DFT results

formula	symmetry	experimental value	method	volume [A^3/atom]
CsTlTeS$_{2}$	Cmc2$_{1}$, #36	-	r2SCAN+rVV10	32.3
potassium strontium chloride K$_{2}$SrCl$_{4}$	I$\bar{4}$2d, #122	-	r2SCAN+rVV10	26.7
Hg$_{3}$GeF$_{6}$	R$\bar{3}$, #148	-	optB86b-vdW	17.1
LuAlGeO$_{5}$	Pbam, #55	-	r2SCAN	10.3
Rb2PtCl4	P4/mmm	-	r2SCAN+rVV10	31.1
Th$_{3}$Ge$_{3}$BH$_{2}$	P$\bar{6}$2m, #189	-	r2SCAN	19.1
thallium barium selenide TlBaSe$_{2}$	I$\bar{4}$2m, #121	-	r2SCAN+rVV10	29.9
ordered Mg$_{0.5}$Cd$_{0.5}$SiAs$_{2}$	P222$_{1}$, #17	-	r2SCAN+rVV10	23.4
lutetium zirconium nitride LuZr$_{2}$N	R3m, #160	-	r2SCAN+rVV10	18.7
titanium niobium germanide TiNb$_{2}$Ge$_{2}$	Pmc2$_{1}$, #26	-	r2SCAN	16.4
magnesium iridium germanide MgIr$_{2}$Ge	Fm$\bar{3}$m, #225	-	r2SCAN	14.1
ordered MgPd$_{2}$Sn$_{0.5}$Si$_{0.5}$	P4/mmm, #123	-	r2SCAN	15.6
ZnBe(SeCN)4	P-4	-	r2SCAN	23.9
ordered In$_{0.25}$Al$_{0.75}$BO$_{3}$	R32, #155	-	r2SCAN	8.8
Y2Se3	Pnma	-	r2SCAN+rVV10	24.3
Ca$_{8}$Si$_{19}$O$_{40}$F$_{12}$	P2, #3	-	r2SCAN	13.3
lithium barium silver hydride LiBa$_{2}$AgH$_{6}$	P4/mmm, #123	-	r2SCAN	13.4
Sr$_{2}$AcN$_{2}$Cl	P$\bar{3}$m1, #164	-	r2SCAN	22.5
BAsS$_{4}$	I$\bar{4}$, #82	-	r2SCAN	20.6
SrPtSi	P213	-	r2SCAN	23.0
CuHgSeI	Pna21	-	r2SCAN+rVV10	27.6
sodium copper phosphide Na$_{2}$CuP	Cmcm, #63	volume = 20.05 Å³/atom (diffraction)	rev-vdW-DF2	19.5
iridium beryllium silicide IrBeSi	F$\bar{4}$3m, #216	-	r2SCAN	13.9
Nd$_{4}$Ti$_{4}$O$_{9}$Se$_{5}$	P4/mmm, #123	-	r2SCAN	17.4
radium calcium chloride Ra$_{2}$CaCl$_{6}$	P$\bar{6}$2m, #189	-	r2SCAN+rVV10	27.6
molybdenum difluoride dioxide (MoO$_{2}$F$_{2}$)	Fmm2, #42	-	r2SCAN+rVV10	12.6
Sc$_{2}$NS	R$\bar{3}$m, #166	-	PBEsol	13.9
ScIr$_{2}$In intermetallic	P4/mmm, #123	-	PBEsol	16.3
Cu2O2S	I-4	-	r2SCAN	14.4
silver tetraiodomercurate (Ag$_{2}$HgI$_{4}$)	P2$_{1}$, #4	Ag2HgI4 (I-4): volume = 36.01 Å³/atom (diffraction)	r2SCAN	38.5
RaSe	Cmcm	-	r2SCAN+rVV10	36.1
sodium bromide NaBr$_{2}$	I4/mmm, #139	-	r2SCAN+rVV10	28.6